Calculated properties

Task: estimate the SCAN result for the barium gallium oxide Ba3Ga2O6 [I4/mmm, #139] (at 20 GPa).
Answer: calculated energy gap 1.80 eV

Task: estimate the DFT (LDA) result for WZ InAs (+2% uniaxial strain along [0001]).
Answer: calculated energy gap 0.00 eV
In experiments on InAs (wurtzite, P63mc), the band gap is 0.48 eV (nanostructure, 10 K, polarized photocurrent spectroscopy).

Task: estimate the DD-PBE0 result for 1T-GeS2 [P-3m1, #164].
Answer: calculated energy gap 1.31 eV
In experiments on GeS2 (phase not stated), the band gap is 3.4 eV.

Q: What does DFT (r2SCAN) give for CsAsH [C2/m]?
A: The calculated energy gap is 0.87 eV.